Computed values

When the reaction O-Hf(NEt2)3* + H2O + H2O → O-Hf(NEt2)2(OH)* + HNEt2 + H2O (co-reactant's ligand exchange; following O-H* + Hf(NEt2)4 → O-Hf(NEt2)3* + HNEt2; the grafted Hf is bonded to one O and one OH of the surface) on α-cristobalite SiO2(101) with 4.9 single Si-OH groups per nm² (surface supercell of 1.63 nm²) is calculated with r2SCAN+rVV10 (remark: other bonds change too), the ΔZPE of reaction (separated reactants → separated products) is 0.13 eV.
We ran GGA-PBEsol on the (401) AlNi surface [#221] (unreconstructed stepped surface with Al-terminated (100) terraces, edge termination ranked second in stability by PBEsol at midpoint chemical potentials, minimum coordination number 6 (on Al), Al-enriched by 0.5 atoms per period vs. bulk and terraces) (remark: not checked against measurements) and found that its work function Φ is 4.13 eV. When AlNi (CsCl structure (B2), Pm-3m) is measured, the work function is 4.81 eV ((110) face, photoemission low-energy cutoff).
When H interstitial in amorphous InGaZnO4 (cooling rate 3 K/ps) (H bound to Ga/Zn at 1.58/2.01 Å, q = -1, no O closer to H than the one at 2.41 Å) is calculated with r²SCAN (remark: a learned potential made the glass; this method's wavenumbers just missed their lab check), the maximum harmonic vibrational wavenumber of H is 1865 cm^-1 and the Bader charge on H is -0.42 e.
When the reaction Rh(EtCp)* → Rh(cyclo[C(CHCH3)CHCHCHCH])* + H* on Rh(111) precovered with 4.0 N per nm² (A = 1.01 nm²) is calculated with RPBE//rev-vdW-DF2 (remark: it binds differently on the clean surface), the change in transition-state energy from the clean surface, with both energies relative to the gas is -0.05 eV.
When the reaction Ru(CH2CHCH2)2(cod)* + O* → Ru(CH2CHCH2)(CH2CCH2)(cod)* + OH* on Ru(0001) (cod: 1,5-cyclooctadiene) is calculated with harmonic transition-state theory on rev-vdW-DF2 (remark: this method missed its lab check on barriers), the log10 k_fwd (s⁻¹ per site, unit coverages) at 200 °C is 0.4, the log10 k_fwd (s⁻¹ per site, unit coverages) at 300 °C is 2.7 and the log10 k_fwd (s⁻¹ per site, unit coverages) at 400 °C is 4.2.
When the aqueous conversion of [Ta(C7H5O2)(OH)4(H2O)] (distorted octahedral, singlet, ligand bound by 1 carboxyl O) to [Ta(C7H5O2)(OH)4] (octahedral, singlet, ligand bound by 2 carboxyl O) (balanced by liquid water; ligand, in any protonation state: benzoate) is calculated with LC-ωPBE-D3(BJ)/SMD//B3LYP-D4 with no outer waters (remark: not checked against measurements), the ΔG° at 25 °C is 7.7 kJ/mol.
When a 5-atom Rh cluster on the bare TaC(100) surface (no chemical reaction with the support) is calculated with r2SCAN+rVV10 (remark: this method missed its lab check; a larger cell may hold a lower, longer shape), the energy of the heaped or upright form less the flat-lying form is 0.19 eV.
We ran HSE on a Ge vacancy (VGe) in zinc-blende GeSi (an ordered alloy, charge -2, spin 1, about D2d symmetry, nucleus: Si with 4 Ge at 2.40 to 2.44 Å, 4.24 Å from the atom with the most spin, mean of 4 alike) (remark: a lower, rearranged state exists; the state is in doubt; the isotropic part lacks core polarization) and found that its ²⁹Si principal hyperfine coupling constant (smallest in magnitude) is -13.7 MHz, its intermediate-magnitude principal value of the ²⁹Si hyperfine tensor is -14.2 MHz and its largest-magnitude principal component of A(²⁹Si) is -21.2 MHz.
When a C dangling bond (backed by three Si) near the interface of SiO2 on 4H-SiC(1-100) (0.2 Å into the 4H-SiC from interface 1, total charge 0, reaction: C• + H2 → C-H + H) is calculated with HISS + transition-state theory with a kT/h prefactor (remark: one path at one site in one model; the same calculation in HSE06 missed its lab check), the log10 of the ZPE-corrected forward rate constant in s⁻¹ at 125 °C is 6.6, the log10 of the ZPE-corrected forward rate constant in s⁻¹ at 400 °C is 9.4, the log10(k_rev/s⁻¹) with zero-point energy correction at 125 °C is 6.3 and the log10(k_rev/s⁻¹) with zero-point energy correction at 400 °C is 9.2.
We ran r2SCAN+rVV10 on a gain peak (mostly the C-H stretch of CH3 bonded to N; the higher in wavenumber of 2 such) in the infrared difference spectrum (after less before, reacting groups only, field normal to the surface, 20 cm-1 line width) of the step N-H* + Hf(NMe2)4 → N-Hf(NMe2)3* + HNMe2 on AlN(10-10) with 1 ML NH2 atop surface Al and 1 ML H atop surface N (one per site) (simulation cell of 0.9 nm²) (remark: not checked against measurements; noisy force constants; the product may have lower forms) and found that its per-cell gain in infrared absorption intensity, given as that of one equally tall line is 2.8 km/mol.
We ran ωB97M-V/SMD//B3LYP-D4 on the first transition state in the aqueous cleavage of the Si-N bond of Si(OSi(OH)3)(OH)2-NHSiH3 (a cluster model of nitride with silica on it) by H3PO4 (3 further explicit waters, etchant at 1 mol/L, associative path; at this point: Si-O forms) and found that its Wiberg bond order between the central Si and the leaving N is 0.55, its IAO charge on the central Si atom is 1.91 e, its leaving-nitrogen IAO charge is -0.94 e and its Si-O Wiberg bond order (forming bond) is 0.08.
We ran harmonic transition-state theory on rev-vdW-DF2 on the reaction Si(CH3)2(OH)* → Si(CH3)2* + OH* on Mo(110) (remark: this method missed its lab check on barriers) and found that its log10(k_f/s⁻¹) at 200 °C is 8.6, its log10(k_f/s⁻¹) at 300 °C is 9.5, its log10(k_f/s⁻¹) at 400 °C is 10.1 and its log10 of the reverse rate constant in s⁻¹ at 300 °C, per site at unit coverages is 7.3.